DFT results

Crystal; Space group; Case; Method; Remark; Result; experiment
HfZrGe2O8; I-4; -; GGA-PBEsol; -; mean electron effective mass 0.77 m_e; -
TiNiGe; Pnma; -; GGA-PBEsol; doubtful: it includes the strain energy of another functional's geometry; formation energy -0.74 eV/atom; -
ordered Zr0.5Ti0.5Si; Pmn2_1; -; GGA-PBEsol; -; density of states within about 0.2 eV of the Fermi level 0.297 states/eV per atom; -
BeZn2S2Te; Imm2; (010) surface plane, 3.9 Å thick layer; GGA-PBEsol; -; ionization energy 4.71 eV; -
C54 TiGe2; Fddd; (100) surface plane, 8.7 Å thick layer; WC; -; density of states within about 0.2 eV of the Fermi level 0.634 states/eV per atom; -
rutile CrO2; -; substitutional Fe on the Cr site (FeCr), 12.5% Fe doping; GGA-PBEsol; -; "lattice constant a 4.384 Å; lattice constant c 2.877 Å; mean distance from the doped site to its 6 nearest neighbours 1.882 Å; change in volume per atom -0.923 %"; -
NbS2I2; -; Te substituting for I in a sheet, 8.33% Te; r²SCAN; -; electron affinity 4.99 eV; -
WSSe; P-3m1; freestanding sheet, 1-layer slab; r²SCAN; doubtful; electron affinity 3.31 eV; -
BiSb3Se2Te4; Pm; freestanding sheet, 2-layer slab; HSE06@PBE; -; calculated smallest direct gap 0.698 eV; -
ordered Ta0.5Nb0.5P; Imm2; (100) surface plane, 10.0 Å thick layer; GGA-PBEsol; -; density of states within about 0.2 eV of the Fermi level 0.508 states/eV per atom; -
D0a Cu3Al; -; (100) surface plane, 4.2 Å thick layer; GGA-PBE; -; surface energy 1.24 J/m2; -
HfTe2; P-3m1; freestanding sheet, 2-layer slab; optB88-vdW; -; density of states within about 0.2 eV of the Fermi level 0.147 states/eV per atom; -
Hg2Zn4Se5Te; P3m1; substitutional Tl on the Hg site (TlHg) (next to 4 Se), 25% Tl doping; WC; doubtful: the moment doesn't fit the electron count, so bands are partly filled on this k-mesh; "net spin moment of the cell 0.723 μB; largest spin moment on one atom 0.264 μB"; -
ScGaGeSiO7; P1; -; GGA-PBEsol; -; calculated band gap 3.86 eV; -
ordered Ga0.25Al0.75N; Pm; -; r2SCAN+D4; -; "calculated widest gap near the Fermi level 4.146 eV; calculated gap between filled and empty levels 4.146 eV"; Ga0.25Al0.75N (alloy, wurtzite, P63mc): band gap = 5.25 eV (film, 300 K, deep-UV photoluminescence)
La2OS2; Pnma; -; GGA-PBE; -; volume 23.4 Å³/atom; -
GaBP2; P3m1; -; PET-MAD-S 1.6 (machine-learned potential); -; volume 15.7 Å³/atom; -
rutile OsO2; -; substitutional N on the O site (NO), 1 of 16 replaced; GGA-PBEsol; -; "lattice constant a 4.522 Å; lattice constant c 3.132 Å; mean distance from the doped site to its 3 nearest neighbours 1.939 Å; change in volume per atom 0.346 %"; -
LaYScTl9; P3m1; -; DFT-LDA; doubtful: it includes the strain energy of another functional's geometry; energy of mixing from La2ScTl9 and Y2ScTl9 in the P-3m1 structure 1.553 meV/atom; -
CaZnF4; Cmmm; (010) surface, 3.5 Å film; PBE0@PBE; -; calculated smallest direct gap 6.703 eV; -
Ti4FeCo3; Im-3m; -; GGA-PBE; -; "density 6.663 g/cm³; mean distance to the nearest neighbour 2.579 Å; lattice constant a 5.957 Å; mean distance from Fe to its 8 nearest neighbours 2.579 Å; mean distance from Co to its 8 nearest neighbours 2.579 Å"; -
PbHgTe2; P3m1; freestanding sheet, 3-layer slab; rev-vdW-DF2; doubtful; work function 5.06 eV; -
Mn2Pd3Ni3; P-4m2; -; GGA-PBE; -; "density of states within about 0.4 eV of the Fermi level 0.936 states/eV per atom; spin polarisation near the Fermi level -16.51 %; largest spin moment on one atom 3.762 μB"; -
Pt3NiSi4; Pm; -; GGA-PBE; -; bulk modulus 173 GPa; -
rhombohedral Sb2Se3; R-3m; freestanding sheet, 1-layer slab; PET-MAD-S 1.6 (machine-learned potential); doubtful: it includes the strain energy of another functional's geometry; cleavage energy 0.04 J/m2; -
In2AlAs3; Cc; (010) surface, 6.4 Å film; GGA-PBEsol; doubtful: it includes the strain energy of another functional's geometry; surface energy 0.72 J/m2; -
Fe2PtPdNi8; Pm; -; GGA-PBE; -; "lattice constant a 5.142 Å; lattice constant b 3.601 Å; lattice constant c 8.106 Å; density 10.26 g/cm³; mean distance to the nearest neighbour 2.476 Å; β of the conventional cell 107.8 °"; -
CdHg3Zn2Te6; P1; -; PET-MAD-S 1.6 (machine-learned potential); -; "transverse speed of sound in a polycrystal 1.554 km/s; elastic Debye temperature 161.8 K"; -
CdHgSeTe; P3m1; -; Stillinger-Weber (force field); -; "elastic constant C44 18.58 GPa; Poisson's ratio (Hill average) 0.310; longitudinal speed of sound in a polycrystal 3.244 km/s; transverse speed of sound in a polycrystal 1.701 km/s; elastic Debye temperature 181.0 K"; -
Au2O3; Fdd2; -; GGA-PBEsol; -; calculated band gap 0.82 eV; -
CoCuAl2; P4/mmm; (110) surface plane, 8.0 Å thick layer; rev-vdW-DF2; -; "density of states within about 0.2 eV of the Fermi level 0.539 states/eV per atom; spin polarisation near the Fermi level -2.74 %; largest spin moment on one atom 0.164 μB"; -
Ga8Te4Se3S; P3m1; -; PET-OMat-S+D3(BJ) (machine-learned potential); doubtful: the cell and its end members may not have kept one structure; energy of mixing from Ga2TeSe and Ga2TeS in the P-6m2 structure 1.511 meV/atom; -